PET-MAD-S 1.6 (machine-learned potential) run on TiZrBa₂O₆ (P4mm, No. 99), (001) plane strained biaxially by +3%, remaining dimensions unchanged finished: energy relative to the unstrained cell = 26.94 meV/atom, mean in-plane stress, positive in tension = 9.595 GPa
PBEsol run on TaYB₄ (Pmmm, No. 47) finished: density = 8.532 g/cm³, mean distance to the nearest neighbour = 2.029 Å, lattice constant a = 3.144 Å, lattice constant b = 3.514 Å, lattice constant c = 5.516 Å, mean distance from the Ta site to its 12 nearest neighbours = 2.507 Å
MACE-MPA-0 (machine-learned potential) run on Zn₂As₂O₇ (C2/m, No. 12) finished: volume = 13 Å³ per atom; vs experiment: Zn2As2O7 (C2/c): volume 12.13 Å³/atom (240 K, diffraction)
LDA run on Ta2Mo2O11 (R-3m), +1.5% uniaxial strain along [11-20] finished: electron effective mass = 0.66 electron masses
PBE run on ordered Mg₀.₅Zn₀.₅Te (P4̄m2, No. 115), +2.4% isotropic strain within the (110) plane finished: lattice constant a = 4.461 Å, lattice constant c = 6.543 Å, density = 4.404 g/cm³, mean distance to the nearest neighbour = 2.740 Å, shortest distance from Mg to its first shell of neighbours = 2.821 Å, longest distance from Mg to its first shell of neighbours = 2.821 Å
PW91 run on SnTiSe₄, two-dimensional crystal finished: work function = 5.7 eV
PBEsol run on 2H-ZnS finished: lowest optical phonon at the zone centre (negative if imaginary) = 68.98 cm⁻¹, mean electronic relative permittivity = 5.991; vs experiment: ZnS (phase not stated): electronic permittivity 5.13 (square of refractive index)
PET-OMAD-S (machine-learned potential) run on TiS (P-6m2), -2% uniaxial strain along [0001] (remark: without LO-TO splitting) finished: highest zone-center phonon = 401 cm⁻¹